| Compound | Space group | Case | Method | Remark | Result | measured |
|---|---|---|---|---|---|---|
| Sr16Bi8Sc7RhO48 | P-1 | (010) surface | DFT (r2SCAN) | may be polar | surface energy σ 1.24 J/m² | - |
| BaCuGe | Pnma | - | DFT (r2SCAN) | - | bulk modulus B 37 GPa | - |
| BeWO4 | P63mc | - | hybrid DFT (HSE06) | - | calculated minimum direct band gap 6.41 eV; calculated E_gap with SO coupling 6.38 eV; density 3.60 g cm⁻³; decomposition energy (negative if stable) -7 meV/atom | - |
| Th4Mg3Si2 | Amm2 | (110) surface | DFT (r2SCAN) | - | surface energy σ 0.88 J/m² | - |
| NaPd3Si2 | Imma | - | DFT (r2SCAN) | - | calculated E_gap 0.00 eV | - |
| monoclinic InGaO3 | C2/m | - | DFT (r2SCAN) | - | formation energy -1.97 eV/atom | - |
| Li7Ba6Cu3MgGe4Si2S24 | P2 | - | DFT (r2SCAN) | - | shear modulus G 22 GPa; E 56 GPa | - |
| orthorhombic LaInO3 | Pnma | - | hybrid DFT (HSE06) | - | calculated minimum direct band gap 4.34 eV; density 7.16 g cm⁻³; decomposition energy (negative if stable) -15 meV/atom | - |
| Tc3Ge | C2/m | (100) surface, slab: large | DFT (r2SCAN) | - | N adsorption energy (r2SCAN) -1.72 eV; O adsorption energy (r2SCAN) -1.28 eV; difference in adsorption energies (N minus O) at the r²SCAN level -0.44 eV | - |
| TlCu3S2 | P-3m1 | - | r2SCAN+rVV10 | - | magnetic moment per atom 0.00 Bohr magnetons per atom | - |
| Y2MgNiO6 | P21/c | - | DFT (r2SCAN) | - | formation energy -2.85 eV/atom | - |
| Ba3Ge4Se | Pnma | - | r2SCAN+rVV10 | - | density 5.14 g cm⁻³; decomposition energy (negative if stable) 34 meV/atom; crystal binding energy relative to isolated atoms 4.27 eV/atom | - |
| Fe2MnSi | Fm-3m | - | DFT (r2SCAN) | - | atomic volume 10.8 Å^3/atom | volume = 10.92 Å³/atom (diffraction) |
| Rb2Hf3Te7 | P63/m | - | r2SCAN+rVV10 | - | density 5.91 g cm⁻³; decomposition energy (negative if stable) 20 meV/atom; crystal binding energy relative to isolated atoms 4.33 eV/atom | - |
| Ni3PdB2 | Fmm2 | (113) surface, spin-unpolarized | DFT (r2SCAN) | - | surface energy σ 1.93 J/m² | - |
| Cs3Ca2F7 | P4/mmm | - | r2SCAN+rVV10 | - | density 4.28 g cm⁻³; decomposition energy (negative if stable) 0 meV/atom; crystal binding energy relative to isolated atoms 4.73 eV/atom | - |
| LiSc2Te4 | Fd-3m | - | r2SCAN+rVV10 | - | formation energy -1.22 eV/atom | - |
| CsBaPd6Si2 | P6/mmm | - | DFT (r2SCAN) | - | density 6.52 g cm⁻³; decomposition energy (negative if stable) 166 meV/atom; crystal binding energy relative to isolated atoms 4.11 eV/atom; density of states at the Fermi level 0.34 per eV per atom | - |
| Ba2Sr4Al3Sb3O18 | I4/mmm | - | DFT (r2SCAN) | - | bulk modulus B 171 GPa | - |
| Ni4GeSi | Pmn21 | - | DFT (r2SCAN) | - | shear modulus G 59 GPa; E 160 GPa | - |
| Ag15CuTa15NbO48 | P1 | - | DFT (r2SCAN) | - | minimum splitting between the top two valence bands near the VBM 0.47 eV; splitting between the spin-up and spin-down valence band maxima 0.00 eV | - |
| nickeline (NiAs) | - | - | DFT (r2SCAN) | - | density 7.88 g cm⁻³; decomposition energy (negative if stable) 7 meV/atom; crystal binding energy relative to isolated atoms 4.04 eV/atom; density of states at the Fermi level 0.46 per eV per atom | density = 7.72 g/cm³ (hexagonal) |
| MgGa2Te4 | I-4 | - | a fit to the RPA's screening (on r2SCAN's bands) | - | inverse screening radius 1.13 Å⁻¹ | - |
| Na2Mg2Zr8Cd3N4 | P3m1 | - | DFT (r2SCAN) | - | formation energy -0.87 eV/atom | - |